DFT results

formula, space group, case, measured, method, remark, result
Zn5ScMg4, "P4/mmm, #123", "Va(Sc)^{×} defect, supercell of 40 atoms", -, HISS, -, density of electronic states g(E) within roughly 0.4 eV on either side of the Fermi level 0.272 states/eV per atom
Mo4S6TeSe, "P1, #1", -, -, DFT (LDA), doubtful: it includes the strain energy of another functional's geometry, formation energy per atom -0.95 eV per atom
MoSSe, "P3m1, #156", "Bi(Se) defect (site 3 of 3), site fraction 1/12", "MoSSe (Janus 1H monolayer, P3m1): optical gap = 1.75 eV (monolayer, 77 K, photoluminescence)", HSE06+D3(BJ), "doubtful: the k-mesh, or the interpolation on it, may be too coarse", calculated maximum bandgap in the neighbourhood of the Fermi energy 0.381 eV; total spin magnetic moment of the cell 0.500 μB; largest atomic spin magnetic moment 0.125 μB
WSi, -, "film, in (101) orientation,, ~11 Å thick", -, MS0, -, work function Φ 4.72 eV
diamond cubic Si, "Fd-3m, #227", "Re(Si) defect, site fraction 1/32", -, DFT (LDA), doubtful, total spin magnetic moment of the cell 0.308 μB; largest atomic spin magnetic moment 0.164 μB
Al2TeSe4, I4/m, "(100) surface, 11.2 Å film", -, MGGAC, -, electron affinity χ 4.85 eV
AlAgMg6, "Fmmm, #69", -, -, DFT (PBEsol), -, V/N 20.4 Å³/atom
CrRh2Co, I4/mmm, -, -, DFT (r2SCAN), -, unit-cell parameter a 3.791 Å; c-axis lattice parameter 7.223 Å
MoW4S6Te4, -, "Br(S) defect (site 2 of 6) in a sheet, site fraction 1/18", -, DFT (PBEsol), doubtful, total spin magnetic moment of the cell 1 μB; largest atomic spin magnetic moment 0.191 μB
Sn3Ge4C, "P3m1, #156", -, -, MS2, -, density of electronic states g(E) within roughly 0.4 eV on either side of the Fermi level 0.142 states/eV per atom
CuBaSi, "P-6m2, #187", "(11-20) slab, d_slab = 10.3 Å", -, AM05, -, density of electronic states g(E) within roughly 0.2 eV on either side of the Fermi level 0.750 states/eV per atom
Zn7Se5Te2, R3m, -, -, DFT (PBEsol), -, calculated maximum bandgap in the neighbourhood of the Fermi energy 0.475 eV; calculated occupied-unoccupied gap 0.475 eV
AgLi2FrS2, "C2/m, #12", -, -, PBE0, -, median photon energy of the optical transitions 7.509 eV
Nb2HfB4, "Immm, #71", "(010) slab, d_slab = 8.3 Å", -, DFT (PBEsol), -, work function Φ 4.42 eV
NiRhP, "P31m, #157", -, -, PBEsol+DMFT, -, largest long-lived d-shell local moment in the paramagnetic state 0.057 μB; maximum equal-time d-shell moment 1.181 μB
CoSi4, "P3121, #152", "Ir(Co) defect, site fraction 1/6", -, SevenNet-0 (machine-learned potential), -, substitution energy E_sub -0.47 eV
Ti2PBi, "P63/mmc, #194", "(11-20) slab, d_slab = 5.4 Å", -, r2SCAN+SOC, -, density of electronic states g(E) within roughly 0.2 eV on either side of the Fermi level 0.428 states/eV per atom
Zn2MgS2Te, "Imm2, #44", "(100) slab, d_slab = 6.0 Å", -, DFT (PBEsol), -, surface energy 0.41 J m⁻²
In5Ti2, "P4/mbm, #127", "(100) slab, d_slab = 5.0 Å", -, DFT (LDA), -, work function Φ 3.89 eV
NiIrSe4, "C2/m, #12", -, -, rVV10, -, calculated electronic band gap 0.00 eV
Al5In3P8, "R3m, #160", "Va(P)^{×} defect (site 6 of 8), 48-atom cell, μ_i = μ_i(pure element)", -, r2SCAN+D3(BJ), doubtful: it includes the strain energy of another functional's geometry, formation energy 4.86 eV
Ba2CuGa7, Cmm2, "Ge substituting for Ga (site 1 of 5), 1 in 21", -, BEEF-vdW, doubtful, density of electronic states g(E) within roughly 0.4 eV on either side of the Fermi level 0.342 states/eV per atom
MnB4, "Pnnm, #58", -, -, DFT (LDA), doubtful: it includes the strain energy of another functional's geometry, formation energy per atom -0.31 eV per atom
RhEuSi3, "I4mm, #107", "Va(Si)^{×} defect (4-fold site), 25-atom cell, μ_i = μ_i(pure element)", -, DFT (PBEsol), -, formation energy 2.31 eV